Computed values

MgZn2CdSSeTe2 in P1 by MACE-MPA-0+D3(BJ) (machine-learned potential) -> volume per atom 27 Å³ per atom
PdBaTe in I41md, #109 by GGA-PBEsol -> volume per atom 28 Å³ per atom
AlY4Cl5 in C2/m, #12 by r²SCAN -> volume per atom 28 Å³ per atom
Ag4BaSb2 in P42/mnm, #136 by GGA-PBEsol -> volume per atom 23 Å³ per atom
CuRhTi in I4mm, #107 by PET-OMat-S (machine-learned potential) -> volume per atom 14 Å³ per atom
SnNiRh2 in Fm-3m, #225 by PET-OMat-S (machine-learned potential) -> volume per atom 15 Å³ per atom [expt.: volume = 14.44 Å³/atom (diffraction)]
GaPd2Ba in R-3m, #166 by PET-OMat-S (machine-learned potential) -> volume per atom 24 Å³ per atom
AlAuNiHf in P-3m1, #164 by MACE-MPA-0 (machine-learned potential) -> volume per atom 16 Å³ per atom
NiRhLaSi2 in P4/nmm, #129 by MACE-MPA-0 (machine-learned potential) -> volume per atom 17 Å³ per atom
ordered In0.2Al0.8Sb in I-4m2, #119 by PET-MAD-S 1.6 (machine-learned potential) -> volume per atom 31 Å³ per atom
CrWCo10 in Cm by SevenNet-0 (machine-learned potential) -> volume per atom 11 Å³ per atom
Al3CuNiPdZr2Hf in Pm, #6 by BEEF-vdW -> volume per atom 17 Å³ per atom
ordered Si0.5Ge0.5C in Pmn21, #31 by r2SCAN+D3(BJ) -> volume per atom 12 Å³ per atom
SbP3 in R3 by LDA -> volume per atom 21 Å³ per atom
NaCP in Pmmn, #59 by r²SCAN -> volume per atom 23 Å³ per atom
Zr2Ti3C2N3 in C2/m, #12 by GGA-PBEsol -> volume per atom 11 Å³ per atom